Simulation summary

Calculations on InAgO (space group P-42m) with GGA-PBEsol yield a lowest optical-branch frequency at the BZ center (negative for an imaginary mode) of -67.17 cm-1.
With GGA-PBEsol, we obtain for InAgAu<sub>2</sub>Sn<sub>2</sub> (space group Immm) a lowest optical-branch frequency at the BZ center (negative for an imaginary mode) of 35.86 cm-1.
With revPBE+D3(BJ), we obtain for wurtzite AlP a lowest optical-branch frequency at the BZ center (negative for an imaginary mode) of 94.90 cm-1 and an average ε<sub>∞</sub> of 8.052. In the lab, AlP (F-43m) shows an electronic permittivity of 7.54.
Calculations on NiCuAl<sub>2</sub> (space group P4/mmm) ((110) plane strained biaxially by -4.5%) with MACE-MPA-0 (machine-learned potential) yield a lowest optical-branch frequency at the BZ center (negative for an imaginary mode) of 131.1 cm-1.
With MACE-MPA-0 (machine-learned potential), we obtain for La2AgCuAs4 (space group P-4m2) a lowest optical-branch frequency at the BZ center (negative for an imaginary mode) of -154.9 cm-1.
Calculations on ThCu2Pb2 (space group P4/nmm) with GGA-PBEsol yield a lowest optical-branch frequency at the BZ center (negative for an imaginary mode) of -43.07 cm-1.
Calculations on GaScAl<sub>2</sub>O<sub>6</sub> (space group Imm2) with GGA-PBEsol yield a lowest optical-branch frequency at the BZ center (negative for an imaginary mode) of 56.50 cm-1, an average ε<sub>∞</sub> of 4.280 and a zero-frequency electronic refractive index (directional average) of 2.069.
Calculations on TaWGe<sub>2</sub>Si<sub>2</sub> (space group Cm) with PET-OMAD-S (machine-learned potential) yield a lowest optical-branch frequency at the BZ center (negative for an imaginary mode) of 131.8 cm-1.
Calculations on 3C-SiC ((111) plane strained biaxially by -2%) with GGA-PBE yield a lowest optical-branch frequency at the BZ center (negative for an imaginary mode) of 791.8 cm-1, an average ε<sub>∞</sub> of 6.896, a zero-frequency electronic refractive index (directional average) of 2.626 and a birefringence n<sub>∥</sub> − n<sub>⊥</sub> relative to the optic axis of 0.034. As measured, unstrained SiC (3C (β), F-43m) has a refractive index of 2.63 (at 671 nm, approximate). As measured, unstrained SiC (3C, F-43m) has an electronic permittivity of 6.38 (298 K). As measured, unstrained SiC (6-layer polytype, P63mc) has a size of the birefringence of 0.043 (at 589 nm, Thibault's sodium-light value).
With MACE-MPA-0 (machine-learned potential), we obtain for Ru<sub>3</sub>Pd<sub>2</sub>Ge<sub>2</sub>Si<sub>3</sub> (space group Cmmm) a lowest optical-branch frequency at the BZ center (negative for an imaginary mode) of -47.34 cm-1.
With LDA, we obtain for Al<sub>3</sub>PAs<sub>2</sub> (space group Imm2) a lowest optical-branch frequency at the BZ center (negative for an imaginary mode) of 96.26 cm-1.
Calculations on HfSi3C2Ge2 (space group Pmm2) with PET-MAD-S 1.6 (machine-learned potential) yield a lowest optical-branch frequency at the BZ center (negative for an imaginary mode) of 52.23 cm-1.